Computed values

Task: estimate the DFT (PBE) result for zinc-blende GaP (space group F-43m).
Answer: volume 21.3 Å³ per atom
When it is measured, the volume is 20.24 Å³/atom (diffraction).

Task: estimate the PET-OMat-S (machine-learned potential) result for ZrTiSi4 (space group F222).
Answer: volume 15.5 Å³ per atom

Task: estimate the PW91 result for O3-NaScO2 (space group R-3m).
Answer: volume 12.0 Å³ per atom
Measurements on NaScO2 (R-3m) find a volume of 11.77 Å³/atom (diffraction).

Q: What does DFT (PBEsol) give for ScAuGe (space group F-43m)?
A: The volume is 19.8 Å³ per atom.
Experiment gives ScAuGe (P63mc) a volume of 18.34 Å³/atom (diffraction).